[PBEsol] trigonal Li6NBr3 (#164): formation energy from the elements = -1.2 eV atom⁻¹
[r²SCAN] rhombohedral Ba3Sb2O8 (#166), +2.4% isotropic strain within the (0001) plane: calculated energy gap = 3.5 eV
[HSE06] monoclinic SnPbGe10 (#8): volume per atom = 25 Å³/atom
[PBEsol] rhombohedral NaNbSe3 (#148) (remark: without LO-TO splitting): highest Γ-point phonon frequency = 268 cm^-1
[SevenNet-l3i5+D3(BJ) (machine-learned potential)] monoclinic InAlSe3 (#12): Voigt–Reuss–Hill shear modulus = 10.90 GPa, E_VRH = 28.47 GPa, isotropic Poisson ratio (VRH) = 0.306
[AM05] cubic strontium aluminum tantalate (#225), constrained to the Ba2AlTaO6 lattice: mean electronic dielectric constant ε∞ = 4.374, n∞ (orientational average) = 2.091, optical anisotropy Δn (ne − no) = 0.000
[PET-OMat-S (machine-learned potential)] rhombohedral PbGe3Si2N8 (#160): bulk modulus K = 214 GPa
[LDA] tetragonal HfTiInAl (#99): density of states N(E) averaged over approximately EF ± 0.2 eV = 0.852 states/eV per atom, Fermi-surface average of vF = 3.161 10⁵ m/s
[PET-MAD-S 1.6 (machine-learned potential)] orthorhombic zinc monoarsenide, uniaxially strained by -1.6% along [010]: strain energy Es = 1.865 meV/atom, uniaxial tensile stress (negative in compression) = -1.883 GPa
[HSE06] cubic Ba2TiSnO6 (#225), at a pressure of 3 GPa: calculated energy gap = 4.7 eV
[PBEsol] orthorhombic Si2Ge3C (#44) (remark: without LO-TO splitting): highest Γ-point phonon frequency = 644 cm^-1
[PBEsol] SrSb2SnO6 (R3): static k value = 10
[r²SCAN] trigonal ordered Al0.25Ga0.75P (#156), [0001]–[1-100] shear strain: +3.6% (remark: without LO-TO splitting): highest Γ-point phonon frequency = 451 cm^-1
[LDA] rhombohedral InAl5N4As2 (#146) (remark: without LO-TO splitting): highest Γ-point phonon frequency = 811 cm^-1
[r²SCAN+SOC] tetragonal Ta3Nb2Rh (#123): formation energy from the elements = -0.2 eV atom⁻¹
[PET-OMat-S (machine-learned potential)] Ti6Ni4InGa (I4/mmm): bulk modulus K = 122 GPa
[HSE06] MnZn2CoSe4 (P-42m): unit-cell edge length a = 5.797 Å, c = 5.783 Å, ρ_calc = 4.790 g/cm^3, average nearest-neighbor distance ⟨dNN⟩ = 2.519 Å, minimum first-shell coordination distance d_min of Se = 2.511 Å, longest Se bond length in the first coordination shell = 2.545 Å
[HSE06] γ'-molybdenum monocarbide: volume per atom = 10 Å³/atom
[OFR2] orthorhombic PbTi2SnO6 (#38): formation energy from the elements = -2.4 eV atom⁻¹
[rVV10] trigonal AlGa3S4F4 (#156): volume per atom = 20 Å³/atom
[HISS] tetragonal Ca3AuIn2 (#123): calculated energy gap = 0.0 eV
[PBEsol] orthorhombic BaSrCdAs2 (#36), -1% isotropic strain within the (001) plane (remark: without LO-TO splitting): highest Γ-point phonon frequency = 183 cm^-1
[r²SCAN-L] trigonal BaNaMg2In2 (#164), constrained to the BaCaMg2In2 lattice: density of states N(E) averaged over approximately EF ± 0.2 eV = 0.639 states/eV per atom
[Tersoff (force field)] 27R-carborundum (#160), uniaxially strained by +2% along [0001]: volume per atom = 11 Å³/atom [measured: unstrained SiC (27-layer polytype, R3m): volume = 10.34 Å³/atom (diffraction)]